Calculated properties

LaMoN3 in P31c by DFT-r2SCAN => mass density 6.55 g/cc, E_compound − E_competing phases 109 meV atom⁻¹, cohesion energy 5.78 eV per atom
Li2MoTe3 in Amm2 by DFT-r2SCAN => E_f -0.5 eV per atom
Co4Zn in R-3m by DFT-r2SCAN (remark: the magnetic order is undecided) => magnetization M 0.0 μB per atom
Fe2ZnGa in P4/mmm by DFT-r2SCAN => E_f -0.1 eV per atom
Ti3Te7 in P21/m by r²SCAN+rVV10 => E_f -0.7 eV per atom
NaCaOsReO6 in P21 by DFT-HSE06 => volume per atom 11 Å³ per atom
MnIrSi in P-62m by DFT-r2SCAN => largest site-resolved magnetic moment 3.78 Bohr magnetons, μ_0M 1.09 T, magnitude of the spin polarization at the Fermi level 38 %, magnetic energy difference ΔE = E_other − E_FM (lowest-energy other order) 14 meV per magnetic atom; vs experiment: MnIrSi (Pnma): ordered moment 3.8 μB (for Mn, non-collinear cycloidal magnetic structure, neutron scattering)
Fr3OI(210) in Pm-3m by DFT-r2SCAN (remark: perhaps lowered by a distortion) => specific surface energy 0.1 J m⁻²
YOsO4 in P2/c by DFT-HSE06 => computed band gap 2.5 eV
CoCuBe in P4/mmm, double counting: fixed, bands: r2scan, kelvin: 600 by r²SCAN+DMFT at 600 K with a fixed double counting => relative DMFT spectral weight of the magnetic ions at the poorer gap edge (taken as 0 for no gap or a gap set by a wide band) 0.00 %
Ge2ReO6 in P-31m by DFT-r2SCAN => E_compound − E_competing phases 110 meV atom⁻¹
LiIn4GeBi3 in P-43m, (311) surface by r²SCAN+rVV10 => specific surface energy 0.6 J m⁻²
Al2GeTe in I-42d by DFT-HSE06 => computed band gap 1.6 eV
LaMnFeGaGe in Imm2 by DFT-r2SCAN => volume per atom 19 Å³ per atom
PrH3 in C2/m by DFT-PBEsol (remark: 4f levels left out) => computed E_g (direct) 0.93 eV
SrZrAs2 in R-3m by DFT-r2SCAN => volume per atom 25 Å³ per atom
Nb3C in I4/mmm by DFT-r2SCAN => mass density 7.88 g/cc, E_compound − E_competing phases 193 meV atom⁻¹, cohesion energy 6.98 eV per atom, D(E_F) 0.75 per eV per atom
LuMoO3 in P-1, NM calculation by DFT-r2SCAN => volume per atom 12 Å³ per atom
PdGaAl in P4/nmm by DFT-r2SCAN => mass density 6.55 g/cc, E_compound − E_competing phases 77 meV atom⁻¹, cohesion energy 4.05 eV per atom, D(E_F) 0.34 per eV per atom
Cu2GeSb2S6(001) in I-42m by r²SCAN+rVV10 => specific surface energy 0.4 J m⁻²
YCoGe in P4/nmm, double counting: fixed, kelvin: 600 by r²SCAN+DMFT at 600 K with a fixed double counting, paramagnetic => gap in the paramagnetic DMFT spectral function 0.0 eV; vs experiment: YCoGe (Pnma): band gap 0 eV (a metal, no gap)
BiCu2InTe4 in P1 by r²SCAN+rVV10 => volume per atom 29 Å³ per atom
InBi in P4/nmm by r²SCAN+rVV10 => mass density 8.82 g/cc, cohesion energy 2.62 eV per atom, D(E_F) 0.233 per eV per atom
AuGeN in P21/m by DFT-r2SCAN => E_f 0.0 eV per atom
La2MoO6 in I-42m by SCAN => mass density 5.28 g/cc
VMoF8 in C2/m by r²SCAN+U+rVV10 (remark: the magnetic order is undecided) => magnetization M 0.3 μB per atom
WRh3As5 in P21/m by r²SCAN+rVV10 => mass density 9.53 g/cc, E_compound − E_competing phases 115 meV atom⁻¹, cohesion energy 4.97 eV per atom, D(E_F) 0.34 per eV per atom
Fe32AsS31 in P4mm, (001) surface by DFT-r2SCAN => specific surface energy 0.0 J m⁻²
Cd4BeO5 in P21/c by DFT-r2SCAN => magnetization M 0.0 μB per atom
Ta2B in I4/mcm by DFT-r2SCAN => magnetization M 0.0 μB per atom
KCaZnTa2N5 in Cc by DFT-HSE06 => computed E_g (direct) 3.61 eV, mass density 6.09 g/cc
Ba2NbMoO6 in Fm-3m by DFT-HSE06 => magnetization M 0.0 μB per atom